Task: estimate the r2SCAN meta-GGA result for the (01-15) surface of ilmenite nickel titanate (No. 148).
Answer: surface energy 1.22 J/m²

Experiment gives ZnGa2Se4 (I-4) a density of 5.21 g/cm³ (defect chalcopyrite, structure assignment uncertain).
Q: What does r2SCAN+rVV10 give for defect chalcopyrite zinc gallium selenide?
A: The density is 5.21 g/cm³, the energy above competing phases is -28 meV/atom and the cohesive energy is 3.41 eV/atom.

Q: What does r2SCAN+rVV10 give for La1 Mg2 Sb2 (No. 164)?
A: The volume is 28.8 Å³ per atom.

In experiments on CoO (Fm-3m), the formation enthalpy is -237.9 kJ/mol, or -1.233 eV/atom.
Task: estimate the r2SCANh result for rocksalt cobalt(II) oxide (No. 225).
Answer: formation energy -1.38 eV per atom

Q: What does r2SCAN meta-GGA give for the (1 0 0) surface of Ga2 Mn5 Si1 (No. 63)?
A: The surface energy is 1.63 J/m².

Q: What does r2SCAN meta-GGA give for rock-salt YSb (Fm-3m)?
A: The magnetic moment is 0.00 μB per atom.

As measured, MgIn2S4 (Fd-3m) has a volume of 21.80 Å³/atom (diffraction).
Q: What does r2SCAN meta-GGA give for magnesium indium sulfide (MgIn2S4) (No. 91)?
A: The volume is 22.2 Å³ per atom.

Q: What does r2SCAN meta-GGA give for Au2 In1 Rh1 (No. 123)?
A: The shear modulus is 54 GPa and the Young's modulus is 146 GPa.

Q: What does r2SCAN meta-GGA give for the (1 0 0) surface of Ga1 Pd1 Sc1 (No. 62)?
A: The surface energy is 1.47 J/m².

Task: estimate the r2SCAN meta-GGA result for P3 Sc4 Te1 (No. 166).
Answer: formation energy -1.65 eV per atom

Q: What does r2SCAN+rVV10 give for Cl6 Na1 U1 (No. 163)?
A: The exfoliation energy is 9.5 meV/Å².

Q: What does r2SCAN+rVV10 give for Cl1 S1 Sr1 (No. 71)?
A: The computed least direct gap is 2.54 eV.

Q: What does r2SCAN meta-GGA give for Ge2 Ni1 Rh4 (No. 62)?
A: The bulk modulus is 217 GPa.

Q: What does r2SCAN meta-GGA give for Cd1 Li2 S4 Sn1 (No. 31)?
A: The density is 3.40 g/cm³, the energy above competing phases is -10 meV/atom and the cohesive energy is 3.41 eV/atom.

Q: What does r2SCAN+rVV10 give for Au1 Cd1 Rb2 (No. 63)?
A: The shear modulus is 6 GPa and the Young's modulus is 16 GPa.

Q: What does r2SCAN meta-GGA give for Ca4 Rh1 Zn3 (No. 25)?
A: The magnetic moment is 0.00 μB per atom.